Calculated properties

Compound; Space group; Case; Functional; Remark; Result; measured
monoclinic Ti2ZrHf3N6; P2/m; neutral antisite Zr on the Hf sublattice (ZrHf) (site 1 of 2), 24-atom cell; GGA-PBEsol; -; "mean outward displacement of first-shell atoms from the defect site 0.032 Å; maximum atomic displacement in the host lattice 0.034 Å"; -
monoclinic TiGeSi; C2/c; -; GGA-PBEsol; doubtful: it includes the strain energy of another functional's geometry; E_f -0.57 eV atom⁻¹; -
rock-salt tin(II) selenide(001); Fm-3m; 9.0 Å film; LAK; -; E_vac − E_CBM 3.50 eV; SnSe (orthorhombic (GeS-type, Pnma)): electron affinity = 4.03 eV ((100) face, photoemission plus optical absorption)
PdTiMoS6; Cm; -; optB88-vdW; doubtful: it includes the strain energy of another functional's geometry; E_f -0.92 eV atom⁻¹; -
FeCo; -; slab cut parallel to the (110) plane, about 8 Å thick, with Ti for the outermost Fe; r²SCAN; doubtful; net magnetization 1.17 Bohr magnetons per atom; -
orthorhombic In2Te3 (diindium tritelluride); Imm2; -; GGA-PBE; doubtful: the gap is so narrow that the bands may be crossed or inverted; calculated band gap Eg 0.08 eV; In2Te3 (high-temperature, sphalerite, F-43m): band gap = 1.04 eV (298 K)
GaInSeTe; -; neutral Se vacancy (VSe) in a sheet, 36-atom cell, from the pure elements; GGA-PBEsol; -; defect formation energy 3.16 eV; -
K5CuSb2; R-3m; -; PBE0; -; calculated band gap Eg 2.18 eV; -
cubic ordered Na0.75Li0.25H; Pm-3m; -; PET-MAD-S 1.6+D3(BJ) (machine-learned potential); -; elastic Debye temperature θD 616.1 K; -
Bi3SbSeTe5; Cm; -; DFT-LDA; doubtful: the gap is so narrow that the bands may be inverted; orientationally averaged effective hole mass (harmonic average) 0.125 m₀; -
rhombohedral AlInS3(10-10); R-3; 7.3 Å film; GGA-PBE; -; "average nearest-neighbour interatomic distance 2.322 Å; height difference between the highest and lowest nuclei in the film 7.621 Å; shortest interatomic distance 2.208 Å"; -
zircon (ZrSiO4); -; (110) slab, 7.0 Å film; GGA-PBEsol; -; calculated band gap Eg 4.24 eV; bulk ZrSiO4 (body-centred tetragonal, I41/amd): band gap = 6.5 eV (approximate experimental value)